[PBEsol+SOC] trigonal Mg2EuAs2 in P-3m1, (0001)-plane biaxial strain: -1.5%, cell clamped out of plane: density of electronic states g(E) within roughly 0.2 eV on either side of the Fermi level = 0.987 states/eV per atom, largest on-site spin moment = 6.528 Bohr magnetons, magnitude of the largest atomic orbital magnetic moment = 0.307 Bohr magnetons
[rev-vdW-DF2] Re5Ga in Cmmm, +3% biaxial strain in the (100) plane: density of electronic states g(E) within roughly 0.2 eV on either side of the Fermi level = 1.077 states/eV per atom, strain energy E_s = 26.64 meV per atom, mean in-plane stress σ_∥ (positive = tensile) = 8.758 GPa
[DFT-PBEsol] anti-NiAs-type niobium nitride, P = 5 GPa: density of electronic states g(E) within roughly 0.2 eV on either side of the Fermi level = 0.200 states/eV per atom, mean magnitude of the group velocity on the Fermi surface = 4.856 10⁵ m/s, Voigt–Reuss–Hill shear modulus = 219.7 GPa, VRH-averaged elastic modulus E = 548.7 GPa, elastic stiffness coefficient c11 = 648.2 GPa, elastic stiffness coefficient c12 = 245.7 GPa [expt.: NbN (hexagonal epsilon, P63/mmc) at ambient pressure: shear modulus = 201 GPa (ceramic, 300 K, ultrasonic measurements); NbN (ε, hexagonal, P63/mmc) at ambient pressure: Young's modulus = 483.4 GPa]
[DFT (LDA)] trigonal Ta2CO in P3m1: density of electronic states g(E) within roughly 0.2 eV on either side of the Fermi level = 0.175 states/eV per atom, mean magnitude of the group velocity on the Fermi surface = 3.158 10⁵ m/s
[hybrid DFT (HSE06)] NiAs-type chromium monotelluride in P63/mmc: density of electronic states g(E) within roughly 0.2 eV on either side of the Fermi level = 0.268 states/eV per atom, spin polarisation near the Fermi level = 100 %, largest on-site spin moment = 4.077 Bohr magnetons [expt.: ordered moment = 2.45 μB (NiAs type, for Cr)]
[hybrid DFT (HSE06)] cubic Zr3AlC in Pm-3m, fixed Ti3AlC cell: density of electronic states g(E) within roughly 0.2 eV on either side of the Fermi level = 0.234 states/eV per atom
[N12] rhombohedral In2CoNiSb2 in R3m: density of electronic states g(E) within roughly 0.2 eV on either side of the Fermi level = 0.369 states/eV per atom
[DFT (r2SCAN)] orthorhombic Mo2IrNi in Pmm2: density of electronic states g(E) within roughly 0.2 eV on either side of the Fermi level = 0.720 states/eV per atom, mean magnitude of the group velocity on the Fermi surface = 4.111 10⁵ m/s, free-carrier plasma energy averaged over all directions = 5.467 eV, direction-averaged resistivity scaling figure of merit (ρ_0λ) = 8.400 10⁻¹⁶ Ω m²
[r2SCAN+rVV10] L12 MnPt3: density of electronic states g(E) within roughly 0.2 eV on either side of the Fermi level = 0.688 states/eV per atom, mean magnitude of the group velocity on the Fermi surface = 4.858 10⁵ m/s, spin polarisation near the Fermi level = 22.77 %, largest on-site spin moment = 4.114 Bohr magnetons [expt.: ordered moment = 3.64 μB (Cu3Au type, for Mn)]
[r2SCAN+rVV10] tetragonal Mn2PdGe in P4/mmm: density of electronic states g(E) within roughly 0.2 eV on either side of the Fermi level = 0.494 states/eV per atom, mean magnitude of the group velocity on the Fermi surface = 5.593 10⁵ m/s, spin polarisation near the Fermi level = -9.01 %, largest on-site spin moment = 4.038 Bohr magnetons
[DFT-PBEsol] hexagonal Nb4SiC2P in P-6m2: density of electronic states g(E) within roughly 0.2 eV on either side of the Fermi level = 0.366 states/eV per atom, Voigt–Reuss–Hill shear modulus = 128.9 GPa, VRH-averaged elastic modulus E = 326.0 GPa, elastic stiffness coefficient c11 = 347.3 GPa, elastic stiffness coefficient c12 = 143.6 GPa, elastic stiffness coefficient c13 = 184.9 GPa
[DFT (r2SCAN)] Zr6BSi2 in P-62m: density of electronic states g(E) within roughly 0.2 eV on either side of the Fermi level = 0.751 states/eV per atom
[hybrid DFT (HSE06)] tetragonal Rh2Pd3 in I4/mmm, fixed Rh2Ni3 cell (remark: doubtful: the cells may be in different spin or electronic states, so their differences needn't come from the stated change): density of electronic states g(E) within roughly 0.2 eV on either side of the Fermi level = 0.897 states/eV per atom
[DFT (LDA)] tetragonal Zr6WPt in I4/mmm, fixed Nb6WPt cell: density of electronic states g(E) within roughly 0.2 eV on either side of the Fermi level = 1.089 states/eV per atom
[DFT-PBEsol] fluorite-type erbium dihydride, +2% biaxial strain parallel to (110): density of electronic states g(E) within roughly 0.2 eV on either side of the Fermi level = 1.949 states/eV per atom, mean magnitude of the group velocity on the Fermi surface = 0.699 10⁵ m/s, spin polarisation near the Fermi level = -87.99 %, largest on-site spin moment = 2.509 Bohr magnetons, strain energy E_s = -15.82 meV per atom, mean in-plane stress σ_∥ (positive = tensile) = 2.698 GPa [expt.: unstrained ErH2 (Fm-3m): ordered moment = 2.75 μB (powder, for Er, 166Er Mössbauer hyperfine field)]
[DFT-PBEsol] AuCd-type MoIr, ε_[001] = -1%, uniaxial: density of electronic states g(E) within roughly 0.2 eV on either side of the Fermi level = 0.660 states/eV per atom, mean magnitude of the group velocity on the Fermi surface = 5.837 10⁵ m/s, strain energy E_s = 2.457 meV per atom, stress along the uniaxial loading direction (positive for tension) = -5.318 GPa
[vdW-DF3-opt1] Hf2Pd in I4/mcm: density of electronic states g(E) within roughly 0.2 eV on either side of the Fermi level = 1.132 states/eV per atom
[hybrid DFT (HSE06)] trigonal WMoSi2C4 in P3m1, ε_[0001] = +2%, uniaxial: density of electronic states g(E) within roughly 0.2 eV on either side of the Fermi level = 0.255 states/eV per atom, strain energy E_s = 6.576 meV per atom, stress along the uniaxial loading direction (positive for tension) = 9.332 GPa
[MS0] WTiSiGe3 in C2: density of electronic states g(E) within roughly 0.2 eV on either side of the Fermi level = 0.358 states/eV per atom
[mBEEF] hexagonal Ge2Si in P-62m: density of electronic states g(E) within roughly 0.2 eV on either side of the Fermi level = 0.448 states/eV per atom
[SCAN+rVV10] TiF in R-3m: density of electronic states g(E) within roughly 0.2 eV on either side of the Fermi level = 0.326 states/eV per atom, mean magnitude of the group velocity on the Fermi surface = 1.603 10⁵ m/s
[r2SCAN+SOC] cubic SrCu5 in F-43m: density of electronic states g(E) within roughly 0.2 eV on either side of the Fermi level = 0.559 states/eV per atom
[optB88-vdW] hexagonal TiAg3 in P63/mmc: density of electronic states g(E) within roughly 0.2 eV on either side of the Fermi level = 1.028 states/eV per atom, spin polarisation near the Fermi level = 26.15 %, largest on-site spin moment = 0.780 Bohr magnetons
[r2SCAN+SOC] 211 MAX phase Ta2AlC, -1.2% biaxial strain parallel to (10-10): density of electronic states g(E) within roughly 0.2 eV on either side of the Fermi level = 0.324 states/eV per atom, strain energy E_s = 5.055 meV per atom, mean in-plane stress σ_∥ (positive = tensile) = -4.855 GPa
[DFT-PBEsol] trigonal Nb2Fe in P-3m1: density of electronic states g(E) within roughly 0.2 eV on either side of the Fermi level = 0.742 states/eV per atom, Voigt–Reuss–Hill shear modulus = 75.68 GPa, VRH-averaged elastic modulus E = 203.2 GPa, elastic stiffness coefficient c11 = 311.8 GPa, elastic stiffness coefficient c12 = 155.7 GPa, elastic stiffness coefficient c13 = 176.4 GPa
[MVS] ZrNi4Ag in F-43m: density of electronic states g(E) within roughly 0.2 eV on either side of the Fermi level = 0.680 states/eV per atom
[OFR2] CrB-type niobium monoboride in Cmcm, +0.8% biaxial strain parallel to (001): density of electronic states g(E) within roughly 0.2 eV on either side of the Fermi level = 0.239 states/eV per atom, mean magnitude of the group velocity on the Fermi surface = 5.916 10⁵ m/s, strain energy E_s = 2.464 meV per atom, mean in-plane stress σ_∥ (positive = tensile) = 4.522 GPa
[DFT (LDA)] tetragonal Ni6Zn2N in P4/mmm: density of electronic states g(E) within roughly 0.2 eV on either side of the Fermi level = 0.724 states/eV per atom
[vdW-DF2] orthorhombic Cu5Ga in Cmmm: density of electronic states g(E) within roughly 0.2 eV on either side of the Fermi level = 0.315 states/eV per atom
[AM05] tetragonal Au2Cu3 in I4/mmm: density of electronic states g(E) within roughly 0.2 eV on either side of the Fermi level = 0.298 states/eV per atom
[DFT (r2SCAN)] orthorhombic HfRhPt in Imm2: density of electronic states g(E) within roughly 0.2 eV on either side of the Fermi level = 0.807 states/eV per atom, mean magnitude of the group velocity on the Fermi surface = 3.305 10⁵ m/s, free-carrier plasma energy averaged over all directions = 4.443 eV, direction-averaged resistivity scaling figure of merit (ρ_0λ) = 11.75 10⁻¹⁶ Ω m²
[TM] cubic Cu3SbS4 in P-43m: density of electronic states g(E) within roughly 0.2 eV on either side of the Fermi level = 0.236 states/eV per atom